First-principles data

The (100) surface of V$_2$Pd (space group P4/nmm, #129) (t$_{film}$ = 5.9 Å) was studied in r2SCAN+D3(BJ) (remark: doubtful), where its work function equals 3.9 eV.
Within HISS, a neutral Li vacancy (site 2 of 2) in LiFeO3 (space group P1) (30-atom cell) (remark: not the ground state) is found to have a calculated gap between filled and empty levels of 1.697 eV, a net spin moment of the cell of 19 μB and a largest spin moment on one atom of 2.773 μB.
The (101) surface of Au$_2$Cu$_3$ (space group I4/mmm, #139) (t$_{film}$ = 9.0 Å) was studied in r2SCAN, where its density of states within about 0.2 eV of the Fermi level equals 0.271 states/eV per atom.
Within v2-sregTM, a sheet of NbTe2 (space group P-6m2) (1 layer) is found to have a density of states within about 0.2 eV of the Fermi level of 1.010 states/eV per atom.
The (11-20) surface of BaSrPBr (space group R3m) (9.0 Å film) was studied in LDA, where its electron affinity equals 2.4 eV.
BaZn$_2$Al (space group R$\bar{3}$m, #166) was studied in N12, where its density of states within about 0.4 eV of the Fermi level equals 0.622 states/eV per atom.
PtNi$_2$CuAl$_4$ (space group P4mm, #99) was studied in PBEsol, where its density of states within about 0.2 eV of the Fermi level equals 0.320 states/eV per atom, its shear modulus (Hill average) equals 58.90 GPa, its Young's modulus (Hill average) equals 158.1 GPa, its elastic constant C11 equals 198.9 GPa, its elastic constant C12 equals 142.4 GPa and its elastic constant C13 equals 155.3 GPa.
Within HSE06, bismuth substituting for tin in ScAgSnS$_4$ (space group Imma, #74) (1/4 substitution) (remark: doubtful: the run may have ended in a false, metastable or unconverged electronic or spin state) is found to have a calculated widest gap near the Fermi level of 0.953 eV, a calculated gap between filled and empty levels of 0.000 eV, a net spin moment of the cell of 0.003 μB and a largest spin moment on one atom of 0.001 μB.
Ruthenium substituting for cobalt (4-fold site) in YCo$_2$P$_2$ (space group P4/nmm, #129) (1/16 substitution) was studied in PBEsol, where its density of states within about 0.4 eV of the Fermi level equals 0.504 states/eV per atom, its spin polarisation near the Fermi level equals 4.01 % and its largest spin moment on one atom equals 0.386 μB.
Vanadium substituting for titanium in TiMoSSe$_3$ (space group P$\bar{6}$m2, #187) (1/6 substitution) was studied in rev-vdW-DF2, where its substitution energy equals 1.0 eV.
La$_6$Ni$_4$N$_6$SbP$_3$ (space group Amm2, #38) was studied in r2SCAN, where its formation energy equals -1.2 eV/atom.
scheelite-type BaMoO4 (space group I41/a) was studied in r2SCAN+rVV10, where its volume equals 16 Å³/atom. As measured, BaMoO4 (I41/a) has a volume of 16.67 Å³/atom (298 K, diffraction).